Within DFT-PBEsol, tetragonal AuPd3 [I4/mmm, tetragonal] is found to have a ρ_calc of 14.17 g/cm³, a nearest-neighbor distance averaged over all atoms of 2.773 Å, an a-axis length of 3.933 Å, a lattice constant c of 7.822 Å and an avg. NN distance at the Pd site (12 neighbors) of 2.776 Å.

Within DFT-PBE, triclinic ordered Hf0.25Zr0.75Se2 [P1, triclinic] is found to have a ρ_calc of 6.251 g/cm³, a nearest-neighbor distance averaged over all atoms of 2.667 Å, an a-axis length of 6.469 Å, a b-axis length of 6.698 Å, a lattice constant c of 6.735 Å and an average distance from the Se site to its first coordination shell of 2.757 Å.

In the lab, In (distorted fcc, I4/mmm) shows a density of 7.3 g/cm³. Within DFT-PBEsol, cubic In [Fm-3m, cubic] is found to have a ρ_calc of 7.469 g/cm³, a nearest-neighbor distance averaged over all atoms of 3.305 Å, an a-axis length of 4.674 Å and an avg. NN distance at the In site (12 neighbors) of 3.305 Å.

Within DFT-PBEsol, orthorhombic Ti2NbN3 [Immm, orthorhombic] is found to have a ρ_calc of 6.569 g/cm³, a nearest-neighbor distance averaged over all atoms of 2.107 Å, an a-axis length of 3.008 Å, a b-axis length of 4.271 Å, a lattice constant c of 9.079 Å and an avg. NN distance at the Nb site (6 neighbors) of 2.166 Å.

tetragonal Bi2OSI2 [P-4m2, tetragonal] was studied in PBE+D3(BJ), where its ρ_calc equals 7.455 g/cm³, its nearest-neighbor distance averaged over all atoms equals 2.866 Å, its a-axis length equals 4.297 Å, its lattice constant c equals 8.685 Å and its avg. NN distance at the I site (13 neighbors) equals 3.759 Å.

Within DFT-PBEsol, monoclinic MgZn2O3 [Cm, monoclinic] is found to have a ρ_calc of 4.740 g/cm³, a nearest-neighbor distance averaged over all atoms of 1.969 Å, an a-axis length of 11.82 Å, a b-axis length of 3.260 Å, a lattice constant c of 7.616 Å and a lattice parameter β (conventional cell) of 104.3 degrees.

As measured, NbAs2 (C2/m) has a density of 7.41 g/cm³ (monoclinic) and a = 9.356, c = 7.797 Å (monoclinic C12/m1, powder XRD, on the paper's own axes). Within DFT-PBE, monoclinic NbAs2 [C2/m, monoclinic] (started as C2) is found to have a ρ_calc of 7.312 g/cm³, a nearest-neighbor distance averaged over all atoms of 2.628 Å, an a-axis length of 9.438 Å, a b-axis length of 3.411 Å, a lattice constant c of 7.865 Å and a lattice parameter β (conventional cell) of 119.4 degrees.

trigonal ZrTaC [P3m1, trigonal] was studied in DFT-PBE, where its ρ_calc equals 10.23 g/cm³, its nearest-neighbor distance averaged over all atoms equals 2.235 Å, its a-axis length equals 3.203 Å, its lattice constant c equals 5.192 Å and its avg. NN distance at the Zr site (3 neighbors) equals 2.308 Å.

orthorhombic PbSnO2S [Amm2, orthorhombic] was studied in DFT-PBE, where its ρ_calc equals 7.344 g/cm³, its nearest-neighbor distance averaged over all atoms equals 2.314 Å, its a-axis length equals 5.128 Å, its b-axis length equals 5.866 Å, its lattice constant c equals 5.863 Å and its avg. NN distance at the Sn site (2 neighbors) equals 2.067 Å.

Within DFT-PBEsol, Y2SiWO8 [I-4] is found to have a ρ_calc of 6.246 g/cm³, a nearest-neighbor distance averaged over all atoms of 1.830 Å, an a-axis length of 5.029 Å, a lattice constant c of 10.89 Å and an avg. NN distance at the Y site (8 neighbors) of 2.339 Å.

Within rev-vdW-DF2, CdSiAsCl [P3m1] is found to have a ρ_calc of 4.067 g/cm³, a nearest-neighbor distance averaged over all atoms of 2.534 Å, an a-axis length of 4.162 Å, a lattice constant c of 13.65 Å and an average distance from the As site to its first coordination shell of 2.518 Å.

Within DFT-PBEsol, rhombohedral Pb3Si3N8 [R3, rhombohedral] is found to have a ρ_calc of 7.575 g/cm³, a nearest-neighbor distance averaged over all atoms of 1.836 Å, an a-axis length of 9.811 Å, a lattice constant c of 6.453 Å and an avg. NN distance at the Pb site (4 neighbors) of 2.115 Å.

Within DFT-PBE, rhombohedral LuGa2AlO6 [R3, rhombohedral] is found to have a ρ_calc of 7.014 g/cm³, a nearest-neighbor distance averaged over all atoms of 1.949 Å, an a-axis length of 5.150 Å, a lattice constant c of 13.53 Å and an avg. NN distance at the Lu site (6 neighbors) of 2.210 Å.

Within PBE+D3(BJ), trigonal ordered InSe0.75S0.25 [P3m1, trigonal] (P3m1 order with 0% unlike pairs) is found to have a ρ_calc of 5.328 g/cm³, a nearest-neighbor distance averaged over all atoms of 2.627 Å, an a-axis length of 3.993 Å and a lattice constant c of 32.87 Å.

Within DFT-PBEsol, rhombohedral Ti2Al3 [R-3m, rhombohedral] is found to have a ρ_calc of 3.603 g/cm³, a nearest-neighbor distance averaged over all atoms of 2.816 Å, an a-axis length of 2.854 Å, a lattice constant c of 34.64 Å and an avg. NN distance at the Ti site (12 neighbors) of 2.841 Å.

Within DFT-PBEsol, SrAl2PbO6 [R32] is found to have a ρ_calc of 6.935 g/cm³, a nearest-neighbor distance averaged over all atoms of 1.982 Å, an a-axis length of 5.316 Å, a lattice constant c of 13.05 Å and an avg. NN distance at the Pb site (3 neighbors) of 2.176 Å.